Simulation summary

RbBeF3 (space group Pnma); r²SCAN+rVV10; heat of formation -3.41 eV per atom
orthorhombic YAcO2Cl2 (space group Pmma); r²SCAN; heat of formation -3.45 eV per atom
rhombohedral K4MgP2 (space group R-3m); r²SCAN+rVV10; heat of formation -0.46 eV per atom
cubic Ba2BiAcO6 (space group Fm-3m); r²SCAN; heat of formation -2.50 eV per atom
trigonal Rb4Hf5O12 (space group P-3m1); HSEsol; heat of formation -3.10 eV per atom
orthorhombic Cs2ThU3O12 (space group Fmmm); r²SCAN; heat of formation -3.16 eV per atom
monoclinic CaPb2UO6 (space group P2_1/c); r²SCAN+rVV10; heat of formation -2.56 eV per atom
rhombohedral Sr2BC2N2(CN) (space group R3m); r²SCAN; heat of formation -0.39 eV per atom
rhombohedral Li2AgCuF6 (space group R-3); r²SCAN; heat of formation -2.19 eV per atom
rhombohedral LiRuWO6 (space group R3); r²SCAN; heat of formation -1.80 eV per atom
HfZrCo2 (space group Fm-3m); GGA-PBEsol; heat of formation -0.34 eV per atom
FeCr3S6 (space group R-3); GGA-PBE; heat of formation -0.64 eV per atom
tetragonal Li7SbS2 (space group I4_1md); GGA-PBE; heat of formation -1.02 eV per atom
LuCu2ScS4 (space group Pmc21); r²SCAN; heat of formation -1.51 eV per atom
monoclinic Ag3Bi3Sn2Se8 (space group C2/m); r²SCAN+rVV10; heat of formation -0.34 eV per atom
rhombohedral LaAlO3 (space group R-3c), no spin; r²SCAN; heat of formation -3.62 eV per atom [measured: LaAlO3 (perovskite, R-3c): formation enthalpy -1801.6 kJ/mol (298 K)]
cubic BaCaAlNbO6 (space group F-43m); r²SCAN; heat of formation -3.21 eV per atom
monoclinic K2CaSc2S5 (space group P2_1/m); r²SCAN+rVV10; heat of formation -2.11 eV per atom
trigonal diindium trisulfide; r²SCAN; heat of formation -0.72 eV per atom [measured: In2S3 (I41/amd): formation enthalpy -360 kJ/mol (298 K, thermochemical tables)]
tetragonal Ti2AgAl (space group P4/mmm); r²SCAN; heat of formation -0.21 eV per atom
hexagonal Sr2MnSiF2 (space group P6_3/mmc); r²SCAN; heat of formation -2.20 eV per atom
monoclinic (H3O)UO2(PO4) (space group P2_1/c); r²SCAN+rVV10; heat of formation -2.20 eV per atom
AgFeCl5 (space group C2/m); r²SCAN+rVV10; heat of formation -0.86 eV per atom
hexagonal Mg2Pt (space group P-62m); r²SCAN; heat of formation -0.71 eV per atom [measured: Mg2Pt (I4/mcm): formation enthalpy -195.6 kJ/mol (powder, 298 K, solution calorimetry in tin)]
monoclinic Cd2MnS3 (space group Cm); r²SCAN; heat of formation -0.90 eV per atom
rhombohedral Cu3ZnO4(AsO4) (space group R3m); r²SCAN; heat of formation -0.82 eV per atom
orthorhombic Cs2NaYBi2 (space group Ibam); GGA-PBE; heat of formation -0.61 eV per atom
monoclinic Au2CrF7 (space group C2/m); r²SCAN+U; heat of formation -1.78 eV per atom
orthorhombic ThPt2 (space group Pnma); GGA-PBE; heat of formation -1.11 eV per atom
monoclinic Y3ThPSe5 (space group P2_1/m); r²SCAN+rVV10; heat of formation -2.06 eV per atom
monoclinic antimony sulphoiodide (space group P2_1/m); r²SCAN+D4; heat of formation -0.35 eV per atom [measured: SbSI (phase not stated): formation enthalpy -25.4 kcal/mol, or -0.367 eV/atom (vapour pressure measurement)]
hexagonal YAuSi (space group P6_3/mmc); GGA-PBE; heat of formation -0.85 eV per atom